{"formula": "Cd(SCN)₂", "sg": "#14", "xc": "DFT (r2SCAN)", "E_form [eV atom⁻¹]": 0.10, "lab value": "Cd(SCN)2 (phase not stated): formation enthalpy = 12.43 kcal/mol (298 K)"}
{"formula": "Ge₂S₃", "sg": "#63", "xc": "r2SCAN+rVV10", "E_form [eV atom⁻¹]": -0.33}
{"formula": "NaZn₄Al", "sg": "#187", "xc": "DFT (r2SCAN)", "E_form [eV atom⁻¹]": -0.04}
{"formula": "Na₂LiVF₆", "sg": "#12", "xc": "r2SCAN+U", "E_form [eV atom⁻¹]": -3.14}
{"formula": "Cu₆AlSn", "sg": "#25", "xc": "DFT (r2SCAN)", "E_form [eV atom⁻¹]": -0.07}
{"formula": "PdCuH₂", "sg": "#115", "xc": "DFT (r2SCAN)", "E_form [eV atom⁻¹]": 0.01}
{"formula": "Na₂S₂O₃", "sg": "#8", "xc": "r2SCAN+rVV10", "E_form [eV atom⁻¹]": -1.58, "lab value": "Na2S2O3 (monoclinic, P21/c): formation enthalpy = -1.654 eV/atom (298 K)"}
{"formula": "LiAuSn", "sg": "#216", "xc": "DFT (r2SCAN)", "E_form [eV atom⁻¹]": -0.41}
{"formula": "InTiTaO6", "sg": "P42", "xc": "DFT (r2SCAN)", "E_form [eV atom⁻¹]": -2.82}
{"formula": "Li₂ZnF₄", "sg": "#121", "xc": "rev-vdW-DF2", "E_form [eV atom⁻¹]": -2.71}
{"formula": "Cs2TiMoN4", "sg": "F-43m", "xc": "DFT (LDA)", "E_form [eV atom⁻¹]": -0.99}
{"formula": "ZrNiSiH", "sg": "#156", "xc": "DFT (r2SCAN)", "E_form [eV atom⁻¹]": -0.73}
{"formula": "2H-MoSe₂", "xc": "DFT (r2SCAN)", "E_form [eV atom⁻¹]": -0.75, "lab value": "formation enthalpy = -234.4 kJ/mol (298 K, fluorine combustion calorimetry)"}
{"formula": "Ra2BaF6", "sg": "P-3m1", "xc": "DFT (r2SCAN)", "E_form [eV atom⁻¹]": -4.11}
{"formula": "chalcopyrite CuBSe₂", "sg": "#122", "xc": "DFT (r2SCAN)", "E_form [eV atom⁻¹]": -0.19}
{"formula": "KNaTeO₃", "sg": "#147", "xc": "DFT (r2SCAN)", "E_form [eV atom⁻¹]": -1.61}
{"formula": "CsRbSeO₄", "sg": "#164", "xc": "DFT (r2SCAN)", "E_form [eV atom⁻¹]": -1.53}
{"formula": "LaZn₄Ga", "sg": "#187", "xc": "DFT (PBEsol)", "E_form [eV atom⁻¹]": -0.32}
{"formula": "RbSb(CO₃)F₂", "sg": "#1", "xc": "DFT (r2SCAN)", "E_form [eV atom⁻¹]": -1.99}
{"formula": "NaHf2N3", "sg": "Immm", "xc": "DFT (PBEsol)", "E_form [eV atom⁻¹]": -1.49}
{"formula": "Ba₂PCl", "sg": "#166", "xc": "r2SCAN+rVV10", "E_form [eV atom⁻¹]": -2.00}
{"formula": "Zr₃N₂", "sg": "#70", "xc": "DFT (r2SCAN)", "E_form [eV atom⁻¹]": -1.60}
{"formula": "α-MoTe₂", "xc": "rev-vdW-DF2", "E_form [eV atom⁻¹]": -0.25, "lab value": "MoTe2 (P21/m): formation enthalpy = -84 kJ/mol, or -0.2902 eV/atom (powder, 298.15 K, quoted from O'Hare and Hope)"}
{"formula": "MgVN₂", "sg": "#166", "xc": "DFT (r2SCAN)", "E_form [eV atom⁻¹]": -1.18}
{"formula": "WReTe₂", "sg": "#6", "xc": "r2SCAN+rVV10", "E_form [eV atom⁻¹]": -0.06}
{"formula": "BiTeCl", "sg": "P63mc", "xc": "vdW-DF3-opt2", "E_form [eV atom⁻¹]": -0.66, "lab value": "formation enthalpy = -165.2 kJ/mol (298 K, from decomposition vapour pressure data)"}
{"formula": "CaBiO₂I", "sg": "#63", "xc": "hybrid DFT (HSE06)", "E_form [eV atom⁻¹]": -1.85}
{"formula": "Ca3Be4Si4", "sg": "I4/mmm", "xc": "DFT (r2SCAN)", "E_form [eV atom⁻¹]": -0.30}
{"formula": "AuZrN₂", "sg": "#194", "xc": "DFT (PBE)", "E_form [eV atom⁻¹]": -0.42}
{"formula": "Rb₂TlAgCl₆", "sg": "#225", "xc": "r2SCAN+rVV10", "E_form [eV atom⁻¹]": -1.49}
{"formula": "PmInSe₂", "sg": "#166", "xc": "DFT (r2SCAN)", "E_form [eV atom⁻¹]": -1.50}
{"formula": "GaF₂", "sg": "#7", "xc": "r2SCAN+D4", "E_form [eV atom⁻¹]": -2.48}